Calculated properties

Ni4O11Re2 in P321 was studied in r2SCAN+U+rVV10, where its volume equals 12.8 Å³/atom. O4Sb2Zn in P42/mbc was studied in r2SCAN+rVV10, where its volume equals 15.3 Å³/atom. As measured, it has a volume of 15.28 Å³/atom (diffraction). Ge2Ir3O10 in Cmmm was studied in r²SCAN, where its volume equals 10.2 Å³/atom. Within r²SCAN, Ta3Au2C in P3m1 is found to have a volume of 16.0 Å³/atom.